Calculated properties

| Compound | Space group | Case | Theory | Remark | Result | experiment |
|---|---|---|---|---|---|---|
| HfZrN2 | #123 | -1% uniaxial strain parallel to [110] | SevenNet-l3i5 (machine-learned potential) | - | atomic volume 11.9 Å³/atom | - |
| NbMoCN | #156 | - | PET-MAD-S 1.6 (machine-learned potential) | - | atomic volume 10.9 Å³/atom | - |
| Cu6InSn | P4/mmm | +1% biaxial strain in the (001) plane | PBE+D3(BJ) | doubtful | ΔE vs. the undeformed cell 1.608 meV atom⁻¹ | - |
| Ge5SiN8 | #166 | -1.5% biaxial strain parallel to (0001) | PBE | doubtful | ΔE vs. the undeformed cell 9.168 meV atom⁻¹ | - |
| In3GaSb4 | #215 | - | PBE | - | crystallographic density D_x 5.372 g/cm^3; mean nearest-neighbor separation 2.779 Å; a-axis length 6.531 Å; ⟨d_NN⟩ (Sb site, 4-fold coordination) 2.829 Å | - |
| SrMg2 | #227 | - | optB88-vdW | doubtful: it includes the strain energy of another functional's geometry | formation energy from the elements -0.13 eV atom⁻¹ | SrMg2 (MgZn2 type (C14), P63/mmc): formation enthalpy = -21.3 kJ/mol (298 K) |
| B1 sodium iodide | - | - | r2SCAN | - | atomic volume 33.5 Å³/atom | volume = 33.90 Å³/atom (diffraction) |
| indium(III) sulfide | #167 | -1.5% biaxial strain parallel to (11-20) | PBEsol | - | a-axis length 6.517 Å; unit-cell edge length c 17.32 Å; crystallographic density D_x 5.022 g/cm^3; mean nearest-neighbor separation 2.534 Å; shortest bond length from S to its first coordination sphere 2.530 Å; maximum distance from S to its first-shell neighbors 2.705 Å | unstrained In2S3 (R-3c): a = 6.561, c = 17.57 Å (diffraction); unstrained In2S3 (β, I41/amd): density = 4.61 g/cm³ |
| β-tin(IV) nitride | - | - | PBE | - | compression modulus 108 GPa | Sn3N4 (γ, spinel, Fd-3m): bulk modulus = 149 GPa (equation of state) |
| CuMnSb | #119 | - | PBE | doubtful: it includes the strain energy of another functional's geometry | formation energy from the elements 0.10 eV atom⁻¹ | - |
| CuGaO2 | R3m | - | MS2 | - | density of states within about 0.2 eV of the Fermi energy 0.353 states/eV per atom; average v_F 1.872 10⁵ m/s | - |
| FeNbTe3 | P21/m | spins ferromagnetic | PBE+D3(BJ) | - | density of states within about 0.2 eV of the Fermi energy 0.483 states/eV per atom; spin polarisation in the vicinity of the Fermi level 8.04 %; maximum local spin moment 2.014 Bohr magnetons | - |
| YSc4InN6 | Cm | -1% biaxial strain in the (100) plane | r2SCAN | - | atomic volume 12.1 Å³/atom | - |
| Ge3Sn | #156 | - | PBEsol | without LO-TO splitting | highest-frequency Γ mode without LO–TO splitting 269 cm⁻¹ | - |
| Sn3PbGe4Si4 | #8 | uniaxial strain ∥ [010]: +1%, transverse dimensions constant | vdW-DF-C09 | - | theoretical bandgap 0.00 eV | - |
| GeSi2O6 | #21 | - | PBE | doubtful | hole effective mass m_h* harmonically averaged over directions 2.857 m₀ | - |
| TiMoSeTe3 | - | two-dimensional (2D) nanosheet, cell parameters taken from WMoSeTe3 | WC | - | density of states within about 0.2 eV of the Fermi energy 0.719 states/eV per atom | - |
| LiBiO2 | #99 | - | PBE+D3(BJ) | - | theoretical bandgap 1.53 eV | - |
| CsGaTe2 | #15 | -1% biaxial strain parallel to (010) | PBE+D3(BJ) | - | m_e* 0.34 m₀ | - |
| YScTa2O8 | #5 | - | r2SCAN | doubtful | m_e* 1.55 m₀ | - |
| Mg2SSe | #123 | - | PBE | - | atomic volume 19.9 Å³/atom | - |
| SmCr2GeC | #63 | - | PBE | - | a-axis length 3.773 Å; lattice parameter b 10.63 Å; unit-cell edge length c 7.441 Å | - |
| BaSrZrTiO6 | #47 | at 8 gigapascals | PBE | - | a-axis length 4.056 Å; lattice parameter b 5.689 Å; unit-cell edge length c 5.697 Å; crystallographic density D_x 5.811 g/cm^3; mean nearest-neighbor separation 2.151 Å; shortest bond length from Ti to its first coordination sphere 1.950 Å | - |
| WVSe4 | #187 | - | r2SCAN | doubtful: it includes the strain energy of another functional's geometry | formation energy from the elements -0.73 eV atom⁻¹ | - |